Computed values

Within r²SCAN+rVV10, Bi₂IrTe₅ (P3̄) is found to have a theoretical band gap of 0.0 eV.

Within r²SCAN+rVV10, AuSb₄P₅ (P1) is found to have a theoretical band gap of 0.0 eV.

Within DFT-HSE06, SrBr2 (P4/n) is found to have a theoretical band gap of 5.5 eV.

BiOsO₄ (Cmcm) was studied in DFT-HSE06, where its theoretical band gap equals 1.9 eV.

LaNbF₇ (P1̄) was studied in r²SCAN+rVV10, where its theoretical band gap equals 2.7 eV.

Sr₂Ca₃O₅ (P3̄m1) was studied in DFT-r2SCAN, where its theoretical band gap equals 3.5 eV.

Mn2WAl (Fm-3m) was studied in r²SCAN+rVV10, where its theoretical band gap equals 0.0 eV.

Cd₂SeI₂ (Cmc2₁) was studied in DFT-HSE06, where its theoretical band gap equals 2.5 eV.

Ge₃Sb₄ (P3̄m1) was studied in r²SCAN+rVV10, where its theoretical band gap equals 0.0 eV.

Within DFT-HSE06, PtTi₃O₈ (Pmmm) is found to have a theoretical band gap of 1.7 eV.

ScTiCN (R3m) was studied in DFT-r2SCAN, where its theoretical band gap equals 0.0 eV.

In the lab, Al2Se3 (Cc) shows a band gap of 3.1 eV. Al₂Se₃ (Cc) was studied in DFT-HSE06, where its theoretical band gap equals 2.9 eV.

Within BEEF-vdW, Ti₃Fe₃N (Fd3̄m) is found to have a theoretical band gap of 0.0 eV.

Within r²SCAN+rVV10, CuSeS₃ (P3m1) is found to have a theoretical band gap of 0.0 eV.

Within DFT-r2SCAN, CeAgSe₂ (I4₁md) is found to have a theoretical band gap of 0.6 eV.

La3Rh4Zn4 (Immm) was studied in DFT-r2SCAN, where its theoretical band gap equals 0.0 eV.